At the r²SCAN0 level, Ag8GeS6 (Pna21) shows a volume of 20.3 Å³ per atom. When it is measured, the volume is 19.99 Å³/atom (diffraction).

At the r²SCAN0 level, SrMgSnSe4 (#43) shows a volume of 29.0 Å³ per atom. In experiments on it, the volume is 28.47 Å³/atom (293 K, diffraction).